According to HSE06, AgAl6Co2Cu in P3m1 has a calculated bandgap energy of 0.00 eV.

At the HSE06+D3(BJ) level, MgCdSn4O6 in Pm (-1% biaxial strain in the (001) plane) shows a calculated direct band gap of 1.785 eV.

According to r²SCAN, Cd2MgO5Zn2 in Cm has an E_f of -1.67 eV atom⁻¹.

At the SCAN0 level, NaCu2SbS4 in I-42m (on the lattice of AgCu2SbS4) shows a calculated bandgap energy of 2.07 eV.

At the SevenNet-l3i5 (machine-learned potential) level, zincblende BeS (biaxial ε∥ = -1%, (001) plane) shows a strain energy of 1.252 meV per atom and a half-trace of the in-plane stress tensor (compression negative) of -1.396 GPa.

At the PBEsol level, C2FeY in P4/nmm shows a magnetic moment per atom of 0.19 μ_B/atom.

According to r2SCAN+D3(BJ), 3R-Se2Ta in R3m (6 GPa) has an average volume per atom of 20.0 Å³ per atom. Experimentally, Se2Ta (P63/mmc) at ambient pressure has a volume of 21.67 Å³/atom (diffraction).

According to PET-OMat-S (machine-learned potential), Cu2GaInPd4 in I4/mmm has a K0 of 141 GPa.

According to HISS, C3H5N3O8 in Cmc21 (at 8 GPa) (remark: doubtful) has an average electron effective mass of 6.07 m_e.

At the rVV10 level, C9H4Cl3IO in P-1 (at 1.5 GPa) shows an average volume per atom of 13.5 Å³ per atom. Experiment gives C9H4Cl3IO (P-1) at ambient pressure a volume of 15.76 Å³/atom (296 K, diffraction).

According to PBEsol, Fe3Sn in P6_3/mmc (ferromagnetic alignment) has a length of lattice vector a of 5.352 Å, a lattice parameter c of 4.254 Å, a crystal density of 9.008 g/cc and a mean nearest-neighbour (NN) spacing of 2.498 Å. In experiments on Fe3Sn (P63/mmc), a = 5.463, c = 4.355 Å (powder X-ray diffraction).

According to r²SCAN, BiGaO2S in P4mm has a K0 of 109 GPa.

At the SCAN0 level, NaO2Tb in R-3m shows a calculated bandgap energy of 5.29 eV.

At the rev-vdW-DF2 level, AlInS2Se in Cmc2_1 (+3% biaxial strain parallel to (010), zero out-of-plane strain) shows an average electron effective mass of 0.19 m_e.

At the LDA level, Hf2Ti3CN4 in I4mm (-3% biaxial strain in the (110) plane) shows an electronic density of states near the Fermi level (within about 0.2 eV) of 0.330 states/eV per atom.

At the PET-OMat-S (machine-learned potential) level, Cd2GeP2Sb2Sn in C2 shows an E_f of -0.01 eV atom⁻¹.

At the r²SCAN level, SrCaO2 in P-3m1 shows a relative energy vs. the P-3m1 ordering with 25% heteroatomic pairs of 0.546 meV per atom.

At the r²SCAN level, Co2P2Y in P4/nmm shows a calculated bandgap energy of 0.00 eV.

At the r2SCAN+D3(BJ) level, 4Hb-TaS2 in P63/mmc (+1.5% biaxial strain in the (0001) plane) shows a calculated bandgap energy of 0.00 eV.

At the r²SCAN level, FePd6Pt2 in C2/m (strained +3% in shear between [001] and [010]) shows an electronic density of states near the Fermi level (within about 0.2 eV) of 0.894 states/eV per atom, an electron spin polarization in an energy window around EF of -23.67 %, a highest spin moment of any atom of 3.610 μ_B, a strain energy of 3.917 meV per atom and a tangential stress of 2.821 GPa.

According to r²SCAN, YWO4 in Cmmm has a K0 of 196 GPa.

At the r2SCAN+rVV10 level, C14H12N2O4 in P-1 (biaxial ε∥ = -1.6%, (001) plane) shows an average volume per atom of 9.0 Å³ per atom. As measured, unstrained C14H12N2O4 (P-1) has a volume of 9.58 Å³/atom (150 K, diffraction).

At the PBEsol+DMFT level, BaYCrNiO5 in P4mm shows a largest paramagnetic-state d-shell local moment at long times of 2.915 μ_B and a highest instantaneous on-site magnetic moment of the d electrons of 3.090 μ_B.

According to r2SCAN+rVV10, MnCoP in P4/nmm has a magnetic moment per atom of 1.06 μ_B/atom. In the lab, MnCoP (Pnma) shows a saturation moment per atom of 1.01 μB (powder, magnetization).